Calculated properties

| crystal | space group | case | functional | remark | result | experimental value |
|---|---|---|---|---|---|---|
| tetragonal Pt2RuZn | P4/mmm | - | optB88-vdW | - | cell volume per atom 15 A^3/atom | - |
| tetragonal Cd4Se5Sn | I4/mmm | -1% uniaxial strain parallel to [110] | DFT (LDA) | - | theoretical band-gap energy 0.0 eV | - |
| TaNbSiGe | Pmm2 | - | r2SCAN-L | - | density of states within about 0.2 eV of the Fermi energy 0.418 states/eV per atom; average electron speed at the Fermi level 6.132 10⁵ m/s | - |
| hexagonal GaGeMg4Pt2 | P-6m2 | - | DFT-HSE06 | - | theoretical band-gap energy 0.0 eV | - |
| hexagonal AgCuSi | P-6m2 | - | DFT-r2SCAN | - | density of states within about 0.2 eV of the Fermi energy 0.283 states/eV per atom; average electron speed at the Fermi level 8.544 10⁵ m/s | - |
| Sr4Zn2SbAsBi2 | Cm | - | DFT-PBEsol | - | softest optical mode frequency at q = 0 (negative if unstable) 33.39 cm^-1 | - |
| AuBiS2 | R-3m | -1.5% biaxial strain in the (0001) plane | PET-OMat-S (machine-learned potential) | - | strain energy Es 1.769 meV/atom; average in-plane normal stress (+ tensile, − compressive) -0.650 GPa | - |
| IrPtCuAl | F-43m | - | SCAN | - | density of states within about 0.2 eV of the Fermi energy 0.324 states/eV per atom; average electron speed at the Fermi level 6.966 10⁵ m/s | - |
| monoclinic Cd2O4Rb2Sr | C2/m | - | DFT-PBEsol | - | B0 47 GPa | - |
| Li2YBiTe4 | P2/m | - | PET-OMat-S (machine-learned potential) | - | modulus of rigidity (Hill average) 18.17 GPa; modulus of elasticity (Hill average) 45.59 GPa; Poisson's ratio from the Hill-averaged bulk and shear moduli 0.254; longitudinal acoustic velocity (polycrystalline average) 3.087 km/s; speed of sound (shear waves, polycrystal) 1.772 km/s; Debye temperature from elastic constants 189.7 K | - |
| orthorhombic AsBIn3P3 | Amm2 | - | DFT-r2SCAN | without LO-TO splitting | ω_max(Γ) 596 cm^-1 | - |
| monoclinic InLuO8Sb2 | Cm | - | DFT-PBEsol | - | modulus of rigidity (Hill average) 36.99 GPa; modulus of elasticity (Hill average) 102.0 GPa; Poisson's ratio from the Hill-averaged bulk and shear moduli 0.379; longitudinal acoustic velocity (polycrystalline average) 5.489 km/s; speed of sound (shear waves, polycrystal) 2.425 km/s | - |
| tetragonal aluminum niobate | I-4m2 | initially I-4m2 | r2SCAN+D3(BJ) | - | cell volume per atom 11 A^3/atom | - |
| RbBrCl2 | R-3m | - | vdW-DF-cx | - | softest optical mode frequency at q = 0 (negative if unstable) 64.87 cm^-1 | - |
| orthorhombic BaMg2O3 | Immm | (100) plane strained biaxially by +1.6%, remaining dimensions unchanged | SG4 | - | theoretical band-gap energy 3.1 eV | - |
| orthorhombic Mg3O2S2Zn | Pmm2 | - | WC | doubtful: it includes the strain energy of another functional's geometry | ΔE_mix vs. Pmmn Mg2OS and Pmmn Zn2OS -33.03 meV/atom | - |
| trigonal N6Ta2TiW3 | P3m1 | - | PET-OMat-S (machine-learned potential) | - | softest optical mode frequency at q = 0 (negative if unstable) 50.40 cm^-1 | - |
| hexagonal cesium magnesium chloride | - | - | DFT-r2SCAN | - | cell volume per atom 28 A^3/atom | - |
| α-CO | P213 | at 1 GPa | DFT (LDA) | without LO-TO splitting | ω_max(Γ) 2148 cm^-1 | CO (P213) at ambient pressure: highest zone-centre phonon 2139 cm⁻¹ (Raman scattering) |
| orthorhombic Mg3Se4Zn | Amm2 | - | DFT-HSE06 | - | theoretical smallest valence-to-conduction band gap at the same k-point 3.185 eV | - |
| orthorhombic CoFeNi4Ta2 | Cmmm | - | DFT-PBEsol | - | formation energy -0.3 eV per atom | - |
| hexagonal silicon carbide | P-6m2 | -3% uniaxial strain parallel to [0001] | r2SCAN+rVV10 | - | theoretical band-gap energy 1.9 eV | unstrained SiC (4H, P63mc): band gap 3.26 eV (indirect) |
| α-cristobalite silica | - | - | DD-r2SCANH | - | theoretical band-gap energy 10.5 eV | SiO2 (amorphous, fused silica): band gap 8.9 eV |
| cubic AgAlLaY | F-43m | in the MgLaYAl lattice | DFT-PBEsol | - | theoretical band-gap energy 0.0 eV | - |
| orthorhombic CaSiZn | Cmcm | - | DFT-HSE06 | - | density of states within about 0.4 eV of the Fermi energy 0.177 states/eV per atom | - |
| triclinic Br4Cl2InLi2Rb | P-1 | - | DFT (LDA) | doubtful: it includes the strain energy of another functional's geometry | formation energy -1.6 eV per atom | - |
| cubic Al4Co3Sc | Im-3m | - | MS-B86bl | - | magnetization M 0.2 Bohr magnetons per atom | - |
| Na2Se | Fdd2 | - | DFT-r2SCAN | - | static dielectric constant 8 | - |
| tetragonal Cu5InTe | P4/mmm | in the Ni5InTe lattice | DFT-r2SCAN | - | average nearest-neighbor distance ⟨dNN⟩ 2.555 Å; Cu-site bond distance averaged over the first neighbor shell 2.596 Å | - |
| trigonal PtTe4Ti | P-3m1 | - | OFR2 | doubtful: it includes the strain energy of another functional's geometry | formation energy -0.6 eV per atom | - |
| SnGe3 | Cm | - | vdW-DF3-opt2 | - | cell volume per atom 26 A^3/atom | - |
| BaLa2O3 | P-3m1 | - | LDA+U | - | density of states within about 0.2 eV of the Fermi energy 0.362 states/eV per atom | - |